cubic perovskite barium zirconate | MACE-MPA-0+D3(BJ) (machine-learned potential) | longitudinal speed of sound in a polycrystal 6.742 km/s | transverse speed of sound in a polycrystal 3.838 km/s | elastic Debye temperature 513.0 K [expt.: Debye temperature = 544 K (from elastic constants, ultrasonic pulse echo)]
monoclinic CoRu3Si4 (cobalt ruthenium silicide) in Pm, no. 6, at 8 GPa | GGA-PBE | lattice constant a 5.639 Å | lattice constant b 2.906 Å | lattice constant c 6.230 Å | density 7.717 g/cm³ | mean distance to the nearest neighbour 2.374 Å | mean distance from the Ru site to its 10 nearest neighbours 2.606 Å